Q: What does LDA give for alpha-germanium monoselenide (-1.5% [001] uniaxial strain) (remark: doubtful: it relaxed to a cell whose proportions differ from the given one's by over 8%)?
A: The calculated band gap Eg is 0.2 eV.
When unstrained GeSe (orthorhombic, Pnma) is measured, the band gap is 1.14 eV (single crystal).